First-principles data

| Formula | Space group | System | Method | Remark | Result | measured |
|---|---|---|---|---|---|---|
| PtS$_{2}$ | P$\bar{3}$m1 | - | PBE+D3(BJ) | - | elastic constant C44 50.62 GPa | - |
| hcp Al | P63/mmc | started as hcp | r2SCAN meta-GGA | - | density of states within about 0.2 eV of the Fermi level 0.390 states/eV per atom; mean Fermi velocity 15.04 10⁵ m/s; shear modulus (Hill average) 30.11 GPa; Young's modulus (Hill average) 81.21 GPa; elastic constant C11 142.6 GPa; elastic constant C12 66.19 GPa | Al (Fm-3m): shear modulus = 27 GPa (99.5% pure); Al (fcc, Fm-3m): Young's modulus = 70 GPa |
| h-BN | P63/mmc | +2.4% uniaxial strain along [11-20] | B3LYP | - | computed band gap 5.10 eV | unstrained BN (hexagonal, P63/mmc): band gap = 5.96 eV (indirect) |
| Al$_{3}$GaIn$_{2}$P$_{6}$ | P$\bar{4}$m2 | (110) plane strained biaxially by -1% | r2SCAN meta-GGA | - | hole mass (harmonic mean over directions) 0.289 m_e; energy relative to the unstrained cell 1.738 meV/atom; mean in-plane stress, positive in tension -1.273 GPa | - |
| Hg$_{2}$Na | P6/mmm | - | SevenNet-0 (machine-learned potential) | doubtful: it relaxed to a cell whose proportions differ from the given one's by over 8% | volume 26.5 Å³/atom | volume = 23.58 Å³/atom (diffraction) |
| ordered Ni$_{3}$Ge$_{0.5}$Si$_{0.5}$ | P4/mmm | - | DFT (PBEsol) | - | volume 10.7 Å³/atom | - |
| VCd$_{2}$AsO$_{7}$ | C2/m | +3.6% [100]/[010] shear strain | DFT-LDA | doubtful: the k-points may have missed a band edge, or a crossing of bands | hole mass (harmonic mean over directions) 1.867 m_e | - |
| HfMgO$_{3}$ | C2/m | - | SevenNet-0 (machine-learned potential) | - | lowest optical phonon at the zone centre (negative if imaginary) 55.44 cm⁻¹ | - |